At the DFT-r2SCAN level, a triclinic CdGe2O5(100) slab (P-1, triclinic) (thickness t = 9.7 Å) shows a surface formation energy of 1.24 J/m2.
At the DFT-HSE06 level, an atomically thin sheet of 14H polytype of lead diiodide (thickness 1 layer) shows a theoretical band gap of 3.30 eV. Experimentally, PbI2 (R-3m) has a band gap of 2.8 eV (film, 2 layers, scanning tunnelling spectroscopy).